At the GW (G0W0@PBEsol) level, SrPbZr2O6 in Pmm2 ((010) biaxial strain, ε = -0.8%) shows a computed bandgap of 4.4 eV.
At the LDA level, Hf3V2S10 in P-3m1 shows a net magnetization of 0.1 Bohr magnetons per atom.
According to vdW-DF-cx, AgAuF4 in I4/mcm (+2% biaxial strain in the (001) plane, other dimensions held) has an elastic strain energy of 3.369 meV atom⁻¹ and a mean in-plane normal stress in the tension-positive convention of 1.771 GPa.
At the PBE level, Al4P3As in Amm2 shows an effective mass of electrons of 0.31 m_0.
According to CHGNet 0.3.0 (machine-learned potential), In3AlN4 in R3m has an average volume per atom of 15 Å³/atom.
According to PBEsol, YGaAlN3 in P2_1 has an average volume per atom of 13 Å³/atom.
At the r2SCAN+rVV10 level, NaMgAs in P4/nmm ((001) biaxial strain, ε = -2.25%) shows a computed bandgap of 1.8 eV.
According to PBE, GaInAsSb in Pmm2 (shear strain of +4.5% between the [100] and [010] directions) has an average nearest-neighbor distance of 2.625 Å, a minimum first-shell coordination distance d_min of Ga of 2.571 Å and a maximum first-shell Ga–neighbour separation r_max of 2.677 Å.
At the SevenNet-l3i5 (machine-learned potential) level, Li2NbAsO6 in R-3 shows a frequency of the lowest Γ-point optical mode (negative values denote imaginary frequencies) of 81.34 1/cm.
At the PBEsol level, TaVO5 in P2/m (under 10 GPa) (remark: doubtful) shows an effective mass of electrons of 0.84 m_0.
At the GFN1-xTB (tight binding) level, GeSi2 in P-3m1 ((0001) biaxial strain, ε = +1.2%) shows an elastic strain energy of 3.287 meV atom⁻¹ and a mean in-plane normal stress in the tension-positive convention of 1.891 GPa.
According to PBE+U, K2NaNi2O4 in C2/c has a net magnetization of 0.3 Bohr magnetons per atom.
According to PBE, CuNbO3 in R-3c (uniaxial strain ∥ [11-20]: -1%) (remark: doubtful: the gap is so narrow that the bands may be inverted) has a directional harmonic mean hole mass ⟨1/mh*⟩⁻¹ of 2.525 m_0.
At the PBE level, In2Al5 in R-3m (uniaxial strain ∥ [11-20]: +2.4%) shows a DOS near EF (about ±0.2 eV) of 0.459 states/eV per atom, an elastic strain energy of 0.276 meV atom⁻¹ and a uniaxial stress (+ tensile, − compressive) of 1.141 GPa.
According to PBEsol, Ba3SrTa2O9 in P-3m1 (+0.8% biaxial strain in the (11-20) plane) has a lattice strain Δd/d0 of the (11-20) planes of -0.549 %.
According to PBEsol, a freestanding sheet of TiOCl (in-plane εxx = εyy = +1.2%) has an electron work function of 5.2 eV.
According to SCAN, TiWIr2 in P4/mmm has an average volume per atom of 15 Å³/atom.
According to PBEsol, rhombohedral perovskite LaAlO3 (+2.25% uniaxial deformation along [11-20], cell otherwise fixed) has an average nearest-neighbor distance of 2.026 Å, a minimum first-shell coordination distance d_min of Al of 1.909 Å and a maximum first-shell Al–neighbour separation r_max of 1.922 Å.
At the LDA level, ZrTe2 in P-3m1 shows a second-order elastic constant C13 of 16.02 GPa, a second-order elastic constant C33 of 53.18 GPa, a second-order elastic constant C44 of 19.81 GPa and a νH of 0.217.
According to LDA, Sn3GeO4 in Cm has a directional harmonic mean hole mass ⟨1/mh*⟩⁻¹ of 1.165 m_0.
According to EAM (force field), TaW2 in Fmmm (-1.2% biaxial strain in the (001) plane) (remark: without LO-TO splitting) has an ω_max(Γ) of 200 1/cm.
According to PET-OMAD-S (machine-learned potential), AgAl3 in Pm-3m has an E_f of 0.0 eV atom⁻¹.
At the GLLB-SC level, defect chalcopyrite CdGa2Se4 (ε_biax = +2% in the (110) plane, all other strains zero) shows an effective mass of electrons of 0.17 m_0. Experiment gives unstrained CdGa2Se4 (I-4) an electron mass of 0.14 m_e (single crystal, 13 K, analysis of measured exciton spectra).
According to PBE+D3, BiAsS2 in P3m1 (on the lattice of BiAsSe2) has a DOS near EF (about ±0.4 eV) of 0.131 states/eV per atom.